DFT results

Al2Si2Sr (P-3m1, #164), +3% (0001) biaxial strain, out-of-plane dimension fixed
functional: PBE+D3(BJ)
average DOS within approximately ±0.2 eV of the Fermi level: 0.128 states/eV per atom

CoMgO6Sr3 (R-3c, #167), FM spin arrangement
functional: r²SCAN
magnetization M: 0.09 μB per atom

AsB3Ga3N5 (P3m1, #156), at p = 2 GPa
functional: LDA
average DOS within approximately ±0.4 eV of the Fermi level: 0.120 states/eV per atom

O3SrZr (Cmcm, #63)
functional: PBEsol
energy difference ΔE with respect to the Pnma phase: 7.77 meV/atom

Fe3RuW2 (Ama2, #40)
functional: PW91
magnetization M: 0.36 μB per atom

Co3GeSi2Ti3 (P-6, #174), +1.2% uniaxial strain parallel to [1-100]
functional: LDA
average DOS within approximately ±0.2 eV of the Fermi level: 0.810 states/eV per atom
ΔE vs. the undeformed cell: 1.426 meV/atom
applied uniaxial stress (σ > 0 for tension): 2.875 GPa

Si11Sn (R3, #146), under biaxial strain of +3% in the (0001) plane
functional: HSE06
theoretical energy band gap: 0.83 eV

γ-CMo, at p = 3 GPa
functional: PBE
average DOS within approximately ±0.2 eV of the Fermi level: 0.214 states/eV per atom
Fermi velocity averaged over the Fermi surface: 5.554 10⁵ m/s
direction-averaged Drude plasma frequency: 4.197 eV
intraband plasma energy for polarisation parallel to the basal plane: 4.355 eV
Drude ħω_p (c-axis component): 3.862 eV
ρ0λ averaged over transport directions: 16.47 10⁻¹⁶ Ω m²

In2AsSb (P-4m2)
functional: PBE
remark: doubtful
Hill-averaged shear modulus GH: 18.59 GPa
polycrystalline Young's modulus (Hill): 48.60 GPa
elastic constant C11: 67.12 GPa
elastic constant C12: 26.96 GPa
elastic constant C13: 31.98 GPa
elastic constant C33: 61.30 GPa

PtS6TiZr, two-dimensional (2D) nanosheet
functional: RPBE
ionisation energy: 6.07 eV

ordered Zn0.5Cd0.5In2O4 (F-43m, #216)
functional: HSE06
theoretical energy band gap: 2.66 eV

AlNbO4 (P-4m2), at 5 GPa
functional: MS2
theoretical energy band gap: 2.48 eV

HfN2OTi (Cm, #8), applied [100]–[010] shear of +3.38%
functional: PBEsol
remark: doubtful: the cells may differ in a second way, such as a distortion that only some of them made, so their differences needn't come from the stated change
average electron effective mass: 2.00 m_0

InSe, sheet
functional: HSE06@PBE
theoretical energy band gap: 2.39 eV

LaZn3C2 (P6/mmm)
functional: PET-OMat-S (machine-learned potential)
V/N: 14.1 Å³ per atom

tetragonal O3RuSr (I4/mcm, #140), under biaxial strain of -3% in the (001) plane
functional: r²SCAN
lattice constant a: 5.359 Å
unit cell dimension c: 8.204 Å
density: 6.673 g/cc
mean nearest-neighbour distance: 2.080 Å
shortest center-to-vertex distance in the Sr coordination polyhedron: 2.525 Å
distance from strontium to the furthest atom in its first coordination sphere: 3.094 Å
experiment: unstrained O3RuSr (orthorhombic perovskite, Pnma): density 6518 kg/m³

CuIn2GeO6 (P-6m2)
functional: LDA
average DOS within approximately ±0.2 eV of the Fermi level: 0.509 states/eV per atom
maximum spin magnetic moment on a single atom: 0.000 Bohr magnetons

Na2VAlO4 (C2/m), spins alternating (001) planes
functional: PBE
magnetization M: 0.00 μB per atom

chalcopyrite AgGaSe2 (I-42d), -3.6% biaxial strain in the (001) plane, other dimensions held
functional: PBEsol
remark: without LO-TO splitting
highest-frequency Γ mode without LO–TO splitting: 268 cm⁻¹
experiment: unstrained AgGaSe2 (I-42d): highest zone-centre phonon 252.1 cm⁻¹ (polarised infrared spectroscopy)

Nb2Se5 (I4/mmm), at 7.5 GPa
functional: r²SCAN
average DOS within approximately ±0.2 eV of the Fermi level: 0.641 states/eV per atom

cubic BaZrO3 (Pm-3m), -3% biaxial strain in the (001) plane
functional: AM05
remark: doubtful
directionally averaged hole effective mass (harmonic mean): 1.171 m_0

ordered Si0.25Ge0.75C (P-43m, #215), +3% (111) biaxial strain, out-of-plane dimension fixed
functional: GFN1-xTB (tight binding)
theoretical energy band gap: 2.77 eV

BrClTi (P4/nmm, #129)
functional: PBE
lattice constant a: 4.581 Å
unit cell dimension c: 6.456 Å
density: 4.002 g/cc
mean nearest-neighbour distance: 2.790 Å

Co3LiNa2O6 (C2/m, #12), under biaxial strain of +3% in the (001) plane
functional: PET-OMat-S (machine-learned potential)
V/N: 9.5 Å³ per atom

WTa3O8 (Pmmm), +0.8% uniaxial strain along [100]
functional: LAK
average DOS within approximately ±0.4 eV of the Fermi level: 0.407 states/eV per atom

Bi2PdPtY2 (R3m, #160)
functional: PBEsol
V/N: 24.3 Å³ per atom

Co6Ge6Ta (P6/mmm, #191)
functional: PBEsol
density: 9.852 g/cc
mean nearest-neighbour distance: 2.425 Å
lattice constant a: 4.960 Å
unit cell dimension c: 7.677 Å
average distance from the Ta site to its 20 nearest neighbors: 2.995 Å

Ru3Sb4 (C2/m), +2.25% uniaxial strain along [010]
functional: PBEsol
distance from antimony to the furthest atom in its first coordination sphere: 2.818 Å
mean strain normal to the load axis: -0.920 %

Ba2O6PdW (Fm-3m, #225)
functional: PBEsol
density: 7.983 g/cc
mean nearest-neighbour distance: 2.144 Å
lattice constant a: 8.193 Å
average distance from the Pd site to its 6 nearest neighbors: 2.171 Å

NbRu2Si2Zr (Pm, #6), under biaxial strain of +2% in the (010) plane
functional: TPSS
average DOS within approximately ±0.4 eV of the Fermi level: 0.706 states/eV per atom

FeGeIrV (F-43m, #216), in the VFeCoGe lattice
functional: PBE
magnetization M: 0.47 μB per atom

Cs2Ni6O7 (Pnnm)
functional: PBE+U
V/N: 13.8 Å³ per atom